* Nb5W2 (R-3m, no. 166): HISS volume per atom 17.2 Å³/atom
* Na2LaScTe4 (P2/m, no. 10): mBEEF volume per atom 31.9 Å³/atom
* ZrNbGaC (P3m1, no. 156): r²SCAN+rVV10 volume per atom 15.5 Å³/atom
* CaMnSb2 (P4/nmm, no. 129), +3% biaxial strain in the (001) plane: SevenNet-l3i5 (machine-learned potential) volume per atom 25.9 Å³/atom
* Nb3B4 (Immm, no. 71), +2.4% uniaxial strain along [100]: GGA-PBEsol volume per atom 10.4 Å³/atom [experiment: unstrained Nb3B4 (Immm): volume = 10.97 Å³/atom (diffraction)]
* LaPd6Sb (P4/mmm, no. 123): r²SCAN volume per atom 17.4 Å³/atom
* Cu2RhCo4Ni (P4/mmm, no. 123): GGA-PBEsol volume per atom 11.1 Å³/atom
* BaSrMg2Si2 (P4mm, no. 99), -3.6% uniaxial strain along [100]: r²SCAN volume per atom 26.6 Å³/atom
* Hf2OBr5 (I4/mmm, no. 139): SevenNet-l3i5 (machine-learned potential) volume per atom 33.1 Å³/atom
* LaAuCuGa2 (P4/nmm, no. 129), +0.5% biaxial strain in the (001) plane: SevenNet-l3i5 (machine-learned potential) volume per atom 20.0 Å³/atom
* SrTiH4 (R-3m, no. 166): r²SCAN+SOC volume per atom 10.7 Å³/atom
* Ba2ScMoO6 (Fm-3m, no. 225): MACE-MPA-0 (machine-learned potential) volume per atom 14.3 Å³/atom
* Zn3HgCd6S2Te8 (P1): r²SCAN volume per atom 30.9 Å³/atom
* Mn2SnGe (I4mm, no. 107), +1% biaxial strain in the (001) plane: r²SCAN-L volume per atom 15.3 Å³/atom
* C16H8F6O6S2 (P-1, no. 2): HSE06+D3 volume per atom 11.3 Å³/atom [experiment: volume = 11.34 Å³/atom (100 K, diffraction)]
* PdPt3In4 (Im-3m, no. 229): GGA-PBEsol volume per atom 17.4 Å³/atom